| Formula | Space group | System | measured | Method | Remark | Computed band gap [eV] |
|---|---|---|---|---|---|---|
| wurtzite indium phosphide | P63mc | [11-20], [1-100] shear strain component = +4.5% | InP (P63mc): band gap 1.42 eV (nanostructure, 300 K, photoluminescence) | DFT-LDA | doubtful: the gap is so narrow that the bands may be crossed or inverted | 0.14 |
| tetragonal AlIrRuTi | P4mm | +1.5% uniaxial deformation along [001] | - | HSE03 | - | 0.00 |
| 2H-SiC | P63mc | -1.2% uniaxial strain along [1-100] | unstrained SiC (P63mc): band gap 3.33 eV (optical) | GW (G0W0@PBE) | - | 3.01 |
| monoclinic Ir2Co3Si10 | C2/m | - | - | r2SCAN meta-GGA | - | 0.00 |
| rhombohedral AlGa3Zn2O8 | R-3m | ε_biax = +1.5% in the (0001) plane, all other strains zero | - | DFT (PBE) | - | 2.67 |
| Na2Sn2O3 | R-3m | - | - | HSE06@PBE | - | 2.17 |
| In2TeS | Ima2 | -2.4% biaxial strain in the (001) plane | - | DFT (PBEsol) | - | 0.00 |
| Ga5AlP6 | P31m | - | - | DFT-LDA | - | 1.36 |
| YTaO4 | P-4m2 | - | YTaO4 (phase not stated): optical gap 5.2 eV (luminescence excitation spectrum) | HSE06@PBE | - | 4.39 |
| Hf2GeSiO8 | I-4m2 | +4.5% shear strain between [110] and [001] | - | DFT (PBE) | - | 4.82 |
| Bi2Te3 | R-3m | +1% biaxial strain in the (0001) plane | unstrained Bi2Te3 (rhombohedral tetradymite, R-3m): band gap 0.15 eV (spectroscopy) | r2SCAN meta-GGA | - | 0.38 |
| monoclinic Mo4SSeTe6 | Pm | -1% uniaxial deformation along [010] | - | HSE06@PBE | - | 0.97 |
| TaVO5 | P21/m | at 5 GPa | - | r2SCAN meta-GGA | - | 1.87 |
| NiIr | P4/mmm | - | - | DFT (PBE) | - | 0.00 |
| W2S3Se | Pmm2 | +2% uniaxial strain along [001], other dimensions held | - | PBE+D3(BJ) | - | 0.83 |
| B2AlP2As | P3m1 | - | - | MS2 | - | 0.97 |
| trigonal ScAl2N3 | P3m1 | - | - | AM05 | - | 2.96 |
| monoclinic AlGa5N5P | Cm | -0.5% uniaxial deformation along [010] | - | DFT (PBE) | - | 0.00 |
| monoclinic SnSi3O8 | P2/m | +1.5% uniaxial deformation along [001] | - | PBEsol+D3(BJ) | - | 2.94 |
| tetragonal InAlN2 | P4/mmm | - | Al0.5In0.5N (alloy, wurtzite, P63mc): optical gap 2.56 eV (film, sputtered on sapphire, degenerate n-type 10^20-10^21 cm-3, Burstein-Moss shifted) | r2SCAN meta-GGA | - | 1.63 |
| ScAlN2 | P4/mmm | +2% biaxial strain in the (110) plane | - | r2SCANh | - | 1.85 |
| MgCrO4 | I41/amd | - | - | HSE06 hybrid DFT | - | 3.29 |
| trigonal Cd2SSe | P3m1 | under 1.5 GPa | - | HSE06@PBE | - | 1.67 |
| natrite (sodium carbonate) | - | - | - | PBE+D3(BJ) | - | 3.87 |
| orthorhombic SnSi2O6 | C222 | ε_biax = +4.5% in the (001) plane, all other strains zero | - | HSE06@PBE | - | 4.73 |
| zinc-blende aluminum phosphide | - | - | band gap 2.45 eV (300 K, indirect) | DFT (PBE) | - | 1.63 |
| α-quartz silica | P3121 | - | band gap 9.0 eV (quartz, approximate) | PBE+D3(BJ) | - | 6.85 |
| trigonal Ge2SbGaTe5 | P3m1 | - | - | RPBE | - | 0.00 |
| tetragonal VNaO2S | P4/mmm | - | - | DFT (PBEsol) | - | 0.00 |
| B2 NbRu | Pm-3m | - | - | rSCAN | - | 0.00 |
| monoclinic Ga3In4BN8 | Pm | - | - | HSE06@PBE | - | 1.32 |
| orthorhombic Pt2PdTe3 | Cmc21 | biaxial ε_∥ = +2%, (001) plane | - | r2SCAN meta-GGA | - | 0.00 |